[PBE+D3(BJ)] 2H-tungsten diselenide (space group P63/mmc), -0.5% equibiaxial strain in (0001) (remark: without LO-TO splitting): highest-frequency Γ mode without LO–TO splitting = 307 cm-1; vs experiment: unstrained WSe2 (P63/mmc): highest zone-centre phonon = 310 cm⁻¹ (resonant Raman scattering)